First-principles data

We ran r2SCAN+rVV10 on Al1 Cs6 Sb3 (P21/m, no. 11) and found that its cell volume per atom is 43.5 Å3/atom. Measurements on it find a volume of 44.02 Å³/atom (diffraction).

We ran r2SCAN on Co8 In4 Y1 Zr3 (Pm-3m, no. 221) and found that its largest atom-resolved magnetic moment is 1.47 μB, its spontaneous magnetization is 0.00 T, its modulus of the electron spin polarization P(E_F) is 0.0 % and its energy of the lowest non-ferromagnetic order relative to the ferromagnetic state is -157 meV per magnetic atom.

When In3BrCl2 (Cmcm) is calculated with rev-vdW-DF2, the calculated direct band gap is 1.42 eV.

We ran r2SCAN on B2 Cr1 V2 (P4/mbm, no. 127) and found that its bulk modulus K is 263 GPa.

When Al1 F6 Li1 Rb2 (Fm-3m, no. 225) is calculated with HSE06, the calculated E_gap is 10.14 eV.

When Li1 Ni1 O4 Sb1 (Imma, no. 74) is calculated with r2SCAN, the cell volume per atom is 11.1 Å3/atom.

We ran r2SCAN on Ca1 O6 Os2 (P-31m, no. 162) and found that its cell volume per atom is 13.0 Å3/atom.

We ran r2SCAN, on the structure from HSE06, of the electrons alone, at long wavelengths on Al2 P4 Sr3 (C2/c, no. 15) and found that its refractive index n (r2SCAN) is 2.700 and its Δn (r2SCAN) is 0.120.

We ran r2SCAN on BaCa2Zn3Si3 (P-6m2) and found that its cell volume per atom is 23.1 Å3/atom.

We ran r2SCAN on Fe4 Lu1 Sn1 (F-43m, no. 216) and found that its cell volume per atom is 15.7 Å3/atom.

We ran PBEsol on As1 La1 P1 Ru2 (P4/nmm, no. 129) (remark: metallic, and in good metals electrons carry most of the heat) and found that its Debye average elastic wave velocity (v_m) is 2.92 km s⁻¹, its max. P-wave velocity V_P over all directions is 6.21 km s⁻¹, its minimum sound velocity over all directions is 1.94 km s⁻¹, its Z_ac (polycrystalline) is 40.6 MRayl and its minimum lattice thermal conductivity at 300 K (Cahill model) is 0.78 W/mK.

When Br1 I6 Ta3 (I4/m, no. 87) is calculated with HSE06, the calculated E_gap is 1.38 eV.

We ran the learned potential PET-OMATPES, at its own relaxed structure and not DFT's on Ni1 Sb4 V4 (P63/mmc, no. 194) and found that its MLIP-relaxed volume is 19.77 Å3/atom, its formation energy from a machine learning potential at its own optimized geometries is -0.176 eV per atom and its MLIP energy above competing phases (MLIP-relaxed structures) is 58 meV/atom.

When Br3 Cr1 Na4 Se1 (P4/nmm, no. 129) is calculated with r2SCAN, the net spin moment is 0.00 μB per atom.

We ran r2SCAN on B2 Be2 Mn1 (I4/mmm, no. 139) and found that its largest atom-resolved magnetic moment is 2.91 μB, its spontaneous magnetization is 0.00 T, its modulus of the electron spin polarization P(E_F) is 0.0 % and its energy of the lowest non-ferromagnetic order relative to the ferromagnetic state is -81.3 meV per magnetic atom.

We ran PBE on B3 Cr1 O6 (Ibam, no. 72) and found that its cell volume per atom is 8.3 Å3/atom.

We ran PBE on Cr2 Ni1 Pt1 (I4/mmm, no. 139) and found that its ρ is 11.51 g/cm³, its energy above the lowest-energy combination of other phases is 5 meV/atom, its cohesive energy of the solid is 4.81 eV per atom and its density of states at the Fermi energy is 0.84 per eV per atom.

We ran r2SCAN on B3 Re4 W2 (Pbcn, no. 60) and found that its ρ is 16.91 g/cm³, its cohesive energy of the solid is 7.20 eV per atom and its density of states at the Fermi energy is 0.503 per eV per atom.

We ran r2SCAN+rVV10 on BaAl2Se4 (Ama2) and found that its ρ is 4.21 g/cm³, its energy above the lowest-energy combination of other phases is 18 meV/atom and its cohesive energy of the solid is 4.43 eV per atom. Measurements on BaAl2Se4 (P4/nnc) find a density of 4.18 g/cm³ (directly measured density).

We ran r2SCAN+U on Na3NiO4 (Pmn21) and found that its ρ is 3.21 g/cm³ and its energy above the lowest-energy combination of other phases is 193 meV/atom.

When F6 Li1 V2 (P321, no. 150) is calculated with r2SCAN+U, the net spin moment is 0.56 μB per atom.

When cubic strontium hafnate (Pm-3m, no. 221) is calculated with PBE0, the cell volume per atom is 14.0 Å3/atom.

We ran r2SCAN on ordered ZrTe0.5Se0.5 (R3m, no. 160) and found that its net spin moment is 0.00 μB per atom.

When P4 Pt3 S4 (R3, no. 146) is calculated with HSE06, the cell volume per atom is 16.8 Å3/atom.

When Mg2 N2 Sr1 (P-3m1, no. 164) is calculated with HSE06, the calculated direct band gap is 2.95 eV, the ρ is 3.83 g/cm³ and the energy above the lowest-energy combination of other phases is -22 meV/atom.

We ran r2SCAN+rVV10 on Ag1 Hg1 I3 (Cc, no. 9) and found that its calculated E_gap is 1.58 eV.

We ran r2SCAN on Li5 Mn2 Nb1 O8 (I4/m, no. 87) and found that its largest atom-resolved magnetic moment is 3.23 μB, its spontaneous magnetization is 0.00 T and its energy of the lowest non-ferromagnetic order relative to the ferromagnetic state is -49 meV per magnetic atom.

We ran HSE06 on Cu1 F4 Sr1 (Cmc21, no. 36) and found that its calculated direct band gap is 4.70 eV.

We ran r2SCAN+U on Ra2NdFeO5 (P21/c) (remark: 4f levels left out) and found that its calculated direct band gap is 3.29 eV.

We ran r2SCAN on V2Ru2C (P63/mmc) and found that its ρ is 8.87 g/cm³, its cohesive energy of the solid is 6.03 eV per atom and its density of states at the Fermi energy is 0.68 per eV per atom.

When Tl2CrCl4 (I4/mmm) is calculated with r2SCAN, the largest atom-resolved magnetic moment is 3.48 μB, the spontaneous magnetization is 0.24 T and the energy of the lowest non-ferromagnetic order relative to the ferromagnetic state is 0.0 meV per magnetic atom.

When YOCl (yttrium oxychloride) (R-3m, no. 166) is calculated with r2SCAN+D4, the ρ is 4.00 g/cm³ and the energy above the lowest-energy combination of other phases is -106 meV/atom.